We ran PBEsol on CsCl-type TmCd (space group Pm-3m) and found that its unit-cell edge length a is 3.696 Å, its crystal density is 9.253 g/cm3, its nearest-neighbor distance averaged over all atoms is 3.201 Å and its shortest interatomic distance d_min is 3.201 Å. As measured, it has a = 3.645 Å (diffraction). We ran r2SCAN+rVV10 on the dizirconium carbide(11-20) surface (space group R-3m) (8.3 Å thick film) and found that its calculated band-gap energy is 0.00 eV. We ran optB86b-vdW+U on a nanosheet of CaMnCl4 (space group P2/m) (2-layer) and found that its magnetization M is 0.83 Bohr magnetons per atom. When the point defect Bi_Nb (site 1 of 2) in Ti3Nb2VN6 (space group Pmm2) (substituted fraction x = 1/8) is calculated with r²SCAN, the energy of substitution is 7.27 eV. We ran rev-vdW-DF2 on Mg2Sn2GeO8 (space group C2/m) (remark: doubtful: it includes the strain energy of another functional's geometry) and found that its enthalpy of formation is -2.09 eV per atom. We ran PBEsol on the (110) surface of MgPd5Al4 (space group P4/mmm) (8.6 Å film) and found that its average DOS within approximately ±0.2 eV of the Fermi level is 0.404 states/eV per atom. When the CuTiGe(010) surface (space group Pnma) (7.6 Å thick film) is calculated with r2SCAN+SOC, the electron work function is 4.37 eV. When the neutral point defect Sn_Al in BaAl2Sn2 (space group I4/mmm) (supercell size: 25 atoms, reference: pure elements) is calculated with PBEsol, the ΔE_f is 0.22 eV.